{"compound": "AlWN2", "space_group": "P-3m1, No. 164", "method": "DFT-PBEsol", "near-Fermi-level density of states (DOS, window half-width ≈ 0.2 eV) [states/eV per atom]": 0.234, "average band velocity magnitude at EF [10⁵ m/s]": 7.399, "G_VRH [GPa]": 214.0, "modulus of elasticity (Hill average) [GPa]": 527.2, "elastic tensor component C11 [GPa]": 612.8, "elastic tensor component C12 [GPa]": 178.2}
{"compound": "cobalt aluminide", "space_group": "P3m1, No. 156", "method": "DFT-PBEsol", "near-Fermi-level density of states (DOS, window half-width ≈ 0.2 eV) [states/eV per atom]": 0.897, "average band velocity magnitude at EF [10⁵ m/s]": 2.430, "spin polarization ratio near the Fermi energy [%]": -42.53, "largest local spin magnetic moment μ_spin [Bohr magnetons]": 1.215, "directionally averaged bare plasma frequency [eV]": 4.680, "in-plane Drude plasma frequency [eV]": 4.538}
{"compound": "CoNiGe2", "space_group": "Pmc2_1, No. 26", "method": "RPBE", "near-Fermi-level density of states (DOS, window half-width ≈ 0.2 eV) [states/eV per atom]": 0.327}
{"compound": "TiVSi2", "space_group": "R-3m, No. 166", "method": "LAK", "near-Fermi-level density of states (DOS, window half-width ≈ 0.2 eV) [states/eV per atom]": 0.679, "average band velocity magnitude at EF [10⁵ m/s]": 3.045}
{"compound": "TiTa2NbN4", "space_group": "R3m, No. 160", "system": "at 2 GPa", "method": "DFT-r2SCAN", "near-Fermi-level density of states (DOS, window half-width ≈ 0.2 eV) [states/eV per atom]": 0.414}
{"compound": "HfZr2TiSi4", "space_group": "Pmm2", "method": "DFT (LDA)", "near-Fermi-level density of states (DOS, window half-width ≈ 0.2 eV) [states/eV per atom]": 0.407}
{"compound": "ZnB4Ge", "space_group": "Pmmm, No. 47", "system": "at 3 GPa", "method": "DFT-PBE", "near-Fermi-level density of states (DOS, window half-width ≈ 0.2 eV) [states/eV per atom]": 0.201}
{"compound": "SrNb2C2", "space_group": "P2/m", "system": "-1% biaxial strain in the (010) plane", "method": "DFT-PBEsol", "near-Fermi-level density of states (DOS, window half-width ≈ 0.2 eV) [states/eV per atom]": 0.516, "E(ε) − E(0) [meV atom⁻¹]": 2.881, "direction-averaged in-plane stress σip (positive for tension) [GPa]": -2.797}
{"compound": "VGa3", "space_group": "Pm-3n, No. 223", "system": "at 15 GPa", "method": "DFT-PBEsol", "remark": "not the ground state; doubtful", "near-Fermi-level density of states (DOS, window half-width ≈ 0.2 eV) [states/eV per atom]": 0.801, "spin polarization ratio near the Fermi energy [%]": 58.45, "largest local spin magnetic moment μ_spin [Bohr magnetons]": 0.366}
{"compound": "Co", "space_group": "Im-3m", "method": "DFT-PBEsol", "near-Fermi-level density of states (DOS, window half-width ≈ 0.2 eV) [states/eV per atom]": 1.562, "average band velocity magnitude at EF [10⁵ m/s]": 3.125, "spin polarization ratio near the Fermi energy [%]": -82.81, "largest local spin magnetic moment μ_spin [Bohr magnetons]": 1.755, "observed": "Co (Im-3m): ordered moment = 1.7 μB (film, for Co)"}
{"compound": "ThSbS", "space_group": "P4/nmm, No. 129", "system": "on the lattice of ThSbSe", "method": "DFT-PBEsol", "remark": "doubtful", "near-Fermi-level density of states (DOS, window half-width ≈ 0.2 eV) [states/eV per atom]": 0.460}
{"compound": "tin monoxide", "space_group": "C2/m, No. 12", "method": "DFT-PBE", "near-Fermi-level density of states (DOS, window half-width ≈ 0.2 eV) [states/eV per atom]": 0.165}
{"compound": "Zn3PBi", "space_group": "Pmm2, No. 25", "system": "+0.8% biaxial strain in the (001) plane", "method": "DFT-PBE", "near-Fermi-level density of states (DOS, window half-width ≈ 0.2 eV) [states/eV per atom]": 0.245, "E(ε) − E(0) [meV atom⁻¹]": 0.372, "direction-averaged in-plane stress σip (positive for tension) [GPa]": 0.411}
{"compound": "Ga2TeS", "space_group": "R-3m, No. 166", "method": "LDA (VWN)", "near-Fermi-level density of states (DOS, window half-width ≈ 0.2 eV) [states/eV per atom]": 0.440, "average band velocity magnitude at EF [10⁵ m/s]": 8.377}
{"compound": "orthorhombic platinum silicide", "space_group": "Pnma, No. 62", "system": "-0.75% biaxial strain in the (010) plane", "method": "DFT-PBEsol", "near-Fermi-level density of states (DOS, window half-width ≈ 0.2 eV) [states/eV per atom]": 0.224, "E(ε) − E(0) [meV atom⁻¹]": 1.128, "direction-averaged in-plane stress σip (positive for tension) [GPa]": -1.778}
{"compound": "MgPd6Au", "space_group": "P4/mmm, No. 123", "system": "+4.5% biaxial strain in the (110) plane", "method": "vdW-DF-C09", "near-Fermi-level density of states (DOS, window half-width ≈ 0.2 eV) [states/eV per atom]": 0.992}
{"compound": "cupric oxide", "space_group": "P4_2/mmc, No. 131", "system": "-1% uniaxial strain along [110]", "method": "AM05", "near-Fermi-level density of states (DOS, window half-width ≈ 0.2 eV) [states/eV per atom]": 0.549, "average band velocity magnitude at EF [10⁵ m/s]": 3.026, "E(ε) − E(0) [meV atom⁻¹]": 0.009, "applied uniaxial stress (σ > 0 for tension) [GPa]": -0.070}
{"compound": "Cu3Co", "space_group": "Pmm2, No. 25", "method": "DFT (LDA)", "near-Fermi-level density of states (DOS, window half-width ≈ 0.2 eV) [states/eV per atom]": 0.842, "average band velocity magnitude at EF [10⁵ m/s]": 2.905, "spin polarization ratio near the Fermi energy [%]": -51.86, "largest local spin magnetic moment μ_spin [Bohr magnetons]": 1.337}
{"compound": "PtCoAl4", "space_group": "P4/mmm, No. 123", "method": "DFT-r2SCAN", "near-Fermi-level density of states (DOS, window half-width ≈ 0.2 eV) [states/eV per atom]": 0.434}
{"compound": "Nb3AlN4", "space_group": "P-6m2, No. 187", "method": "RPBE", "near-Fermi-level density of states (DOS, window half-width ≈ 0.2 eV) [states/eV per atom]": 0.044}
{"compound": "TiMoH", "space_group": "Cm", "system": "-1% uniaxial strain along [001]", "method": "DFT-PBEsol", "near-Fermi-level density of states (DOS, window half-width ≈ 0.2 eV) [states/eV per atom]": 0.727, "average band velocity magnitude at EF [10⁵ m/s]": 3.552, "E(ε) − E(0) [meV atom⁻¹]": 0.615, "applied uniaxial stress (σ > 0 for tension) [GPa]": -1.699}
{"compound": "AgAu3InBi", "space_group": "P-6m2", "method": "DFT-PBE", "near-Fermi-level density of states (DOS, window half-width ≈ 0.2 eV) [states/eV per atom]": 0.362}
{"compound": "CoNi2Si6", "space_group": "I4/mmm", "method": "DFT-r2SCAN", "near-Fermi-level density of states (DOS, window half-width ≈ 0.2 eV) [states/eV per atom]": 0.144}
{"compound": "BaZrIn3Sn3", "space_group": "P4mm", "system": "on the lattice of CaZrIn3Sn3", "method": "DFT-PBEsol", "near-Fermi-level density of states (DOS, window half-width ≈ 0.2 eV) [states/eV per atom]": 0.485}
{"compound": "ZrCuPb", "space_group": "P6_3/mmc, No. 194", "method": "DFT-r2SCAN", "remark": "doubtful", "near-Fermi-level density of states (DOS, window half-width ≈ 0.2 eV) [states/eV per atom]": 0.308}
{"compound": "BaCu", "space_group": "Pm-3m", "method": "revPBE", "near-Fermi-level density of states (DOS, window half-width ≈ 0.2 eV) [states/eV per atom]": 0.922, "average band velocity magnitude at EF [10⁵ m/s]": 5.350}
{"compound": "CoMo", "space_group": "Pm-3m", "method": "DFT-PBEsol", "near-Fermi-level density of states (DOS, window half-width ≈ 0.2 eV) [states/eV per atom]": 1.614, "spin polarization ratio near the Fermi energy [%]": -26.85, "largest local spin magnetic moment μ_spin [Bohr magnetons]": 1.542}
{"compound": "nickel disilicide", "space_group": "Fm-3m, No. 225", "system": "-3% uniaxial strain along [110], other dimensions held", "method": "DFT-PBE", "near-Fermi-level density of states (DOS, window half-width ≈ 0.2 eV) [states/eV per atom]": 0.294, "average band velocity magnitude at EF [10⁵ m/s]": 6.179}
{"compound": "Mo3Cr3Si2", "space_group": "R32, No. 155", "system": "-3% uniaxial strain along [0001]", "method": "DFT-PBE", "near-Fermi-level density of states (DOS, window half-width ≈ 0.2 eV) [states/eV per atom]": 0.655, "E(ε) − E(0) [meV atom⁻¹]": 12.63, "applied uniaxial stress (σ > 0 for tension) [GPa]": -10.20}
{"compound": "HfTaTi2Si4", "space_group": "Pmmm, No. 47", "method": "WC", "near-Fermi-level density of states (DOS, window half-width ≈ 0.2 eV) [states/eV per atom]": 0.583}
{"compound": "NaAlSi", "space_group": "P4/nmm", "system": "+1% biaxial strain in the (110) plane", "method": "DFT (LDA)", "near-Fermi-level density of states (DOS, window half-width ≈ 0.2 eV) [states/eV per atom]": 0.144, "E(ε) − E(0) [meV atom⁻¹]": 0.879, "direction-averaged in-plane stress σip (positive for tension) [GPa]": 0.700}
{"compound": "Bi2Te3-type In2Te3", "space_group": "R-3m", "method": "r2SCAN+D3(BJ)", "near-Fermi-level density of states (DOS, window half-width ≈ 0.2 eV) [states/eV per atom]": 0.225}